{"formula": "TiBiS2", "sg": "P-6m2", "case": "+5.4% shear strain between [11-20] and [0001]", "xc": "PET-OMat-S (machine-learned potential)", "remark": "without LO-TO splitting", "highest optical phonon frequency at Γ [cm-1]": 372}
{"formula": "Cu3VSe3Te", "sg": "R3m", "case": "on the lattice of Cu3VS3Te", "xc": "HSE06", "remark": "without LO-TO splitting", "highest optical phonon frequency at Γ [cm-1]": 363}
{"formula": "Cl2FLu", "sg": "C2/c", "case": "at 12 GPa", "xc": "r2SCAN", "remark": "without LO-TO splitting", "highest optical phonon frequency at Γ [cm-1]": 564}
{"formula": "AlCHf2", "sg": "R-3m", "xc": "r2SCAN", "remark": "without LO-TO splitting", "highest optical phonon frequency at Γ [cm-1]": 600}
{"formula": "LaPdSn", "sg": "P63/mmc", "xc": "HSE06", "remark": "without LO-TO splitting", "highest optical phonon frequency at Γ [cm-1]": 171}
{"formula": "In2Ga2PSb3", "sg": "P3m1", "xc": "r2SCAN", "remark": "without LO-TO splitting", "highest optical phonon frequency at Γ [cm-1]": 328}
{"formula": "Mg3S2Te2Zn", "sg": "R3m", "xc": "PET-OMat-S (machine-learned potential)", "remark": "without LO-TO splitting", "highest optical phonon frequency at Γ [cm-1]": 356}
{"formula": "zinc-blende GaSb", "sg": "F-43m", "case": "at 3 GPa", "xc": "PET-OMat-S (machine-learned potential)", "remark": "without LO-TO splitting", "highest optical phonon frequency at Γ [cm-1]": 228, "experimental value": "GaSb (zinc blende, F-43m) at ambient pressure: highest zone-centre phonon 225.6 cm⁻¹ (Raman scattering)"}
{"formula": "TiO", "sg": "P-62m", "case": "+4.5% biaxial strain in the (0001) plane, other dimensions held", "xc": "HSE12", "remark": "without LO-TO splitting", "highest optical phonon frequency at Γ [cm-1]": 516}
{"formula": "O6TaVZn", "sg": "P1", "case": "+1% biaxial strain in the (001) plane", "xc": "PBEsol", "remark": "without LO-TO splitting", "highest optical phonon frequency at Γ [cm-1]": 975}
{"formula": "ILi", "sg": "P-3m1", "case": "+0.5% uniaxial strain along [1-100]", "xc": "rVV10", "remark": "without LO-TO splitting", "highest optical phonon frequency at Γ [cm-1]": 289, "experimental value": "ILi (Fm-3m): highest zone-centre phonon 144 cm⁻¹ (film, far-infrared transmission)"}
{"formula": "BiSbO4", "sg": "I41/a", "case": "on the lattice of BiVO4", "xc": "r2SCAN", "remark": "without LO-TO splitting", "highest optical phonon frequency at Γ [cm-1]": 765, "experimental value": "unstrained BiSbO4 (C2/c): highest zone-centre phonon 783 cm⁻¹ (powder, Raman)"}
{"formula": "GeSiTi2Zr2", "sg": "P4mm", "case": "-1% biaxial strain in the (001) plane", "xc": "HSE06", "remark": "without LO-TO splitting", "highest optical phonon frequency at Γ [cm-1]": 362}
{"formula": "MoO4Sn", "sg": "P213", "case": "+3% biaxial strain in the (001) plane, other dimensions held", "xc": "r2SCAN", "remark": "without LO-TO splitting", "highest optical phonon frequency at Γ [cm-1]": 936, "experimental value": "MoO4Sn (P213): highest zone-centre phonon 911 cm⁻¹ (nanostructure, Raman)"}
{"formula": "CuGa4Ir", "sg": "P4/mmm", "xc": "PBEsol", "remark": "without LO-TO splitting", "highest optical phonon frequency at Γ [cm-1]": 215}
{"formula": "Ag2Al2SSe3", "sg": "C2", "case": "+2.4% uniaxial strain along [100]", "xc": "r2SCAN", "remark": "without LO-TO splitting", "highest optical phonon frequency at Γ [cm-1]": 410}